DFT results

We ran r2SCAN+SOC on trigonal titanium tantalum gallium carbide TiTaGaC (P-3m1) and found that its calculated E_g is 0.00 eV. We ran rigid-ion Morse (force field) on CaSnO3 (Cmcm) (-2% uniaxial strain along [100]) and found that its volume per atom is 12.0 A^3/atom. Experiment gives unstrained CaSnO3 (Pm-3m) a volume of 10.97 Å³/atom (diffraction).